Q: What does DFT-PBEsol give for a (110) slab of Mg2Rh (approximately 11 Å thick)?
A: The density of states within about 0.2 eV of the Fermi level is 0.463 states/eV per atom.

Task: estimate the DFT (LDA) result for Sb substituting for Bi in NiPtBi2O8 in P2/m (1 in 4) (remark: doubtful: it includes the strain energy of another functional's geometry).
Answer: substitution energy -1.57 eV

Experimentally, MgTiO3 (R-3) has a bulk modulus of 161 GPa (single crystal, high-pressure single-crystal X-ray diffraction).
Q: What does DFT-PBEsol give for magnesium titanium trioxide in P-1?
A: The bulk modulus is 72 GPa.

Q: What does DFT (r2SCAN) give for Cu2Ru3O8 in C2/m?
A: The formation energy is -0.95 eV/atom.

Task: estimate the DFT (r2SCAN) result for the (10-10) surface of Li2IrSi3 in P63/mmc (12.9 Å film).
Answer: surface energy 1.00 J/m2

Q: What does DFT-PBEsol give for the MgCrO3(10-11) surface in R-3 (slab thickness = 8.2 Å)?
A: The magnetic moment is 0.40 μB/atom.

Task: estimate the hybrid DFT (HSE06) result for Zn3Si2GeP6 in C2.
Answer: hole mass (harmonic mean over directions) 0.279 m_e, shear modulus (Hill average) 56.02 GPa, Young's modulus (Hill average) 139.1 GPa, energy of mixing from ZnGeP2 and ZnSiP2 in the P-4m2 structure -0.578 meV/atom, Poisson's ratio (Hill average) 0.241 and longitudinal speed of sound in a polycrystal 6.712 km/s

Q: What does DFT (r2SCAN) give for a Nb-on-Al substitution in A15 Mo3Al in Pm-3n (doped with 25% niobium) (remark: doubtful: differences from other cells or methods may come from unequal k-meshes, smearings or other settings)?
A: The density of states within about 0.4 eV of the Fermi level is 0.519 states/eV per atom.

Task: estimate the DFT (r2SCAN) result for a W-on-In substitution in PdIn in Pm-3m (1 of 16 replaced).
Answer: substitution energy 3.32 eV

Task: estimate the hybrid DFT (HSE06) result for Nb substituting for Al (11-fold site) in Cu2Al3 in P-3m1 (1 in 18) (remark: doubtful).
Answer: substitution energy 0.92 eV

Task: estimate the r²SCAN+rVV10 result for the La2RhAs2(11-20) surface in P63/mmc (slab thickness = 4.2 Å).
Answer: surface energy 1.20 J/m2

Task: estimate the r²SCAN+D3(BJ)-ATM result for a neutral S vacancy defect in LaCu2Bi2S2O4 in I4/mmm (simulation box of 33 atoms).
Answer: density of states within about 0.4 eV of the Fermi level 0.244 states/eV per atom

Q: What does DFT-PBEsol give for the high-pressure orthorhombic iron tetraphosphide(001) surface (slab thickness = 10.9 Å)?
A: The surface energy is 1.35 J/m2.

Q: What does PET-OMat-S (machine-learned potential) give for FeCoPt2 in Pmmm?
A: The volume is 13.1 Å³/atom.

Q: What does DFT-PBEsol give for AgCu2BiSe4 in Fmm2?
A: The density of states within about 0.4 eV of the Fermi level is 0.575 states/eV per atom.

Q: What does rev-vdW-DF2 give for a neutral B interstitial in MgZr3N in Pmmm (30-atom cell, from the pure elements) (remark: doubtful: it includes the strain energy of another functional's geometry)?
A: The formation energy is -0.54 eV.